First-principles data

## In (I4/mmm)
HSEsol results
volume: 25.4 Å^3/atom
experiment: volume = 26.02 Å³/atom (diffraction)

## BiS2Tl (R-3m), using the r2SCAN-rVV10 relaxed structure
r2SCAN0 results
calculated energy gap: 1.57 eV
experiment: band gap = 0.4 eV

## CGeTi2 MAX phase
DFT (PBE) results
a: 3.088 Å
c: 13.022 Å
experiment: a = 3.07, c = 12.93 Å (MAX phase)

## beta-pyrochlore KO6Os2
vdW-DF3-opt2 results
volume: 14.4 Å^3/atom
experiment: volume = 14.25 Å³/atom (diffraction)

## CaFeO6Si2 hedenbergite
revPBE+D3 results
polycrystalline shear modulus G: 57.7 GPa
Young's modulus (isotropic average): 149 GPa
isotropic Poisson's ratio: 0.289
elastic constant C11: 226 GPa
elastic constant C12: 90.1 GPa
elastic constant C13: 67.7 GPa
experiment: shear modulus = 61 GPa (hedenbergite, single crystal, 298 K, isotropic aggregate value)

## BaF4Mg (Cmc2_1)
PBE0 results
static relative permittivity: 11.8
experiment: BaF4Mg (Cmc21): static permittivity = 10 (film)

## cubanite (CuFe2S3) (Pnma)
rVV10 results
polycrystalline shear modulus G: 22.9 GPa
Young's modulus (isotropic average): 61.7 GPa
isotropic Poisson's ratio: 0.347
elastic constant C11: 112 GPa
elastic constant C12: 50.3 GPa
elastic constant C13: 45.4 GPa

## Heusler InPd2Zr
BLYP results
formation energy: -0.64 eV/atom

## spinel Ga2O4Zn (Fd-3m)
DFT (r2SCAN) results
remark: without LO-TO splitting
ω_max(Γ): 709 cm⁻¹
experiment: highest zone-centre phonon = 706 cm⁻¹ (powder, Raman)

## wurtzite MgTe
r2SCAN+D4 results
volume: 33.5 Å^3/atom
experiment: volume = 32.42 Å³/atom (diffraction)

## delafossite CuLaO2 (R-3m)
PBE+D3 results
volume: 18.0 Å^3/atom
experiment: volume = 18.10 Å³/atom (diffraction)

## Li2O3Si (Cmc2_1)
LAK results
calculated energy gap: 6.19 eV

## CdCl2-type Cl2Co, cell and atomic positions from r²SCAN+U+rVV10
LC-ωPBE results
calculated minimum vertical gap between the valence and conduction bands: 9.54 eV
experiment: optical gap = 3.35 eV (single crystal, charge-transfer absorption edge)

## CdCs2Se8Sn3 (P2_12_12_1)
optB86b-vdW results
a: 7.963 Å
lattice parameter b: 12.610 Å
c: 18.549 Å
experiment: a = 7.934, b = 12.734, c = 18.539 Å (293 K, diffraction, on the paper's own axes)

## chalcopyrite As2CdSn
HSE06+D3 results
calculated energy gap: 0.42 eV
experiment: band gap = 0.22 eV (polycrystal, 98% dense, thermal activation of high-temperature resistivity)

## orthorhombic SbZn
BEEF-vdW results
formation energy: -0.04 eV/atom
experiment: formation enthalpy = -4.552 kcal/mol, or -0.0987 eV/atom (298 K)

## chalcopyrite CuAlSe2 (I-42d)
DFT (PBEsol) results
a: 5.555 Å
c: 11.031 Å
experiment: a = 5.617, c = 10.92 Å (chalcopyrite, 298 K)

## type-I clathrate Ba4Cu3Ge20
B3LYP results
volume: 24.1 Å^3/atom
experiment: volume = 22.53 Å³/atom (diffraction)

## Mn15Si26 (I-42d)
r2SCAN+D4 results
calculated energy gap: 0.00 eV
experiment: band gap = 0.7 eV (single crystal, thermal gap, extrapolated to 0 K, corrected for MnSi precipitates, resistivity vs temperature)

## CrF3 (R-3c)
B3LYP results
calculated energy gap: 5.16 eV

## AsS4Tl3 (Pnma)
hybrid DFT (HSE06) results
formation energy: -0.34 eV/atom

## pyrite-type RuS2 (Pa-3)
DFT (r2SCAN) results
formation energy: -0.70 eV/atom
experiment: formation enthalpy = -197 kJ/mol (single crystal)

## Co2O5Sr2 (Ima2)
optB88-vdW results
magnetic moment per atom: 0.13 μ_B/atom

## C14 Cr2Ti
SCAN results
magnetic moment per atom: 0.00 μ_B/atom

## corundum-type V2O3 (R-3c)
HSE06+D3 results
formation energy: -2.72 eV/atom
experiment: formation enthalpy = -296 kcal/mol (298 K)

## chalcopyrite CdP2Si
DFT-LDA results
formation energy: -0.21 eV/atom
experiment: formation enthalpy = -108.8 kJ/mol

## GaP
r2SCAN+D3 results
calculated minimum vertical gap between the valence and conduction bands: 2.48 eV
experiment: smallest direct gap = 2.78 eV (zincblende, 300 K, at zone centre)

## MnPd2Sn (Fm-3m)
MS2 results
a: 6.370 Å
experiment: a = 6.38 Å (L21, 298 K)

## defect chalcopyrite Ga2HgSe4
r2SCAN0 results
volume: 25.8 Å^3/atom

## Br5Pb2Rb (I4/mcm), using the r2SCAN-rVV10 relaxed structure
G₀W₀@HSE06 results
calculated minimum vertical gap between the valence and conduction bands: 5.06 eV
experiment: optical gap = 3.36 eV (tetragonal (NH4)Pb2Br5 type, powder, 300 K, diffuse reflectance UV-Vis)

## rhombohedral LiNbO3 (R3c)
revPBE+D3 results
a: 5.121 Å
c: 13.872 Å
experiment: a = 5.15, c = 13.86 Å (hexagonal, single crystal)

## seligmannite (AsCuPbS3)
hybrid DFT (HSE06) results
calculated energy gap: 1.79 eV
experiment: band gap = 1.31 eV (orthorhombic)